Calculated properties

| crystal | symmetry | system | observed | theory | remark | highest-frequency Γ mode without LO–TO splitting [cm-1] |
|---|---|---|---|---|---|---|
| InGaAl2P2Sb2 | P2 | +1.2% biaxial strain in the (001) plane | - | HSE06 hybrid DFT | without LO-TO splitting | 375 |
| Rb2WOCl5 | I4mm, #107 | +0.75% [001] uniaxial strain | - | GGA-PBEsol | without LO-TO splitting | 949 |
| ordered TiW0.25Mo0.75C | R3m, #160 | - | - | PET-MAD-S 1.6 (machine-learned potential) | without LO-TO splitting | 752 |
| ordered Ga0.4Al0.6P | R3m, #160 | external pressure of 2 GPa | - | r2SCAN meta-GGA | without LO-TO splitting | 483 |
| ZnSe | P3m1 | +1% biaxial strain in the (0001) plane | unstrained ZnSe (zinc blende, F-43m): highest zone-centre phonon = 205 cm⁻¹ (powder, 300 K, Raman scattering) | GGA-PBEsol | without LO-TO splitting | 241 |
| BeAl2SiAs4 | I-42m, #121 | - | - | r2SCAN meta-GGA | without LO-TO splitting | 502 |
| HfZrZnGa | I-4m2, #119 | - | - | r2SCAN meta-GGA | without LO-TO splitting | 207 |
| ScLiTe2 | R3m, #160 | - | - | PET-OMAD-S+D3(BJ) (machine-learned potential) | without LO-TO splitting | 421 |
| Rb2AuAgSe2 | C2/m, #12 | - | - | GGA-PBEsol | without LO-TO splitting | 263 |
| NaCuAl2Se4 | I-4 | - | - | HSE06 hybrid DFT | without LO-TO splitting | 367 |
| La2ZrNbGe2 | Immm, #71 | - | - | r2SCAN meta-GGA | without LO-TO splitting | 214 |
| ordered Cd0.25Hg0.25Zn0.5Se | Cm, #8 | -2% [100] uniaxial strain | - | HSE06 hybrid DFT | without LO-TO splitting | 205 |
| BaCuSnSb | Cmcm, #63 | - | - | MACE-MPA-0 (machine-learned potential) | without LO-TO splitting | 153 |
| SrCdF4 | I41/a, #88 | - | - | PET-MAD-S 1.6+D3(BJ) (machine-learned potential) | doubtful; without LO-TO splitting | 377 |
| SrMn2Sb2 | P-3m1, #164 | - | - | r2SCAN meta-GGA | not the ground state; doubtful: it relaxed to a cell whose proportions differ from the given one's by over 8%; without LO-TO splitting | 178 |
| TiNb2C2 | Immm, #71 | - | - | GGA-PBEsol | without LO-TO splitting | 655 |